| Compound | Space group | Functional | Volume [Å³/atom] | measured |
|---|---|---|---|---|
| orthorhombic Cs3 Pa2 S7 | Cmmm, orthorhombic | r2SCAN+rVV10 | 30.8 | - |
| rhombohedral ordered Ga0.5Al0.5Bi | R3m, rhombohedral | r2SCAN+rVV10 | 31.7 | - |
| BaZnTiSe4 | P4/nbm | r2SCAN+rVV10 | 29.1 | - |
| BaPtAuBiSb | P21/m | r2SCAN+rVV10 | 26.0 | - |
| wurtzite HgS | - | r2SCAN+rVV10 | 25.6 | HgS (F-43m): volume = 25.05 Å³/atom (diffraction) |
| rhombohedral Ce3 K3 Pu1 Se8 | R-3m, rhombohedral | r2SCAN+rVV10 | 32.3 | - |
| monoclinic Au2 Br1 Cs4 H1 | P2/m, monoclinic | r2SCAN+rVV10 | 43.1 | - |
| monoclinic Cu1 La2 Mn1 O6 | C2/m, monoclinic | r2SCAN+U | 11.8 | - |
| MnPaNpO6 | C2/c | r2SCAN+U | 14.6 | - |
| hexagonal Ca7 Pd3 | P63mc, hexagonal | DFT (r2SCAN) | 29.5 | - |
| Ag3Mo2O8 | Cmce | DFT (r2SCAN) | 14.9 | - |
| monoclinic F1 O10 Rb2 Sc1 Si4 | P21/m, monoclinic | DFT (r2SCAN) | 14.7 | volume = 14.59 Å³/atom (298 K, diffraction) |
| ErHg | Pm-3m | DFT (r2SCAN) | 24.4 | volume = 24.21 Å³/atom (diffraction) |
| orthorhombic Mn3 Sn1 | Pmmn, orthorhombic | DFT (r2SCAN) | 16.2 | Mn3 Sn1 (P63/mmc): volume = 15.77 Å³/atom (diffraction) |
| orthorhombic C3H4N6O4 | Pna21, orthorhombic | r2SCAN+rVV10 | 9.2 | volume = 9.60 Å³/atom (150 K, diffraction) |
| monoclinic Br6 Hg1 Os1 | C2/c, monoclinic | r2SCAN+rVV10 | 30.4 | - |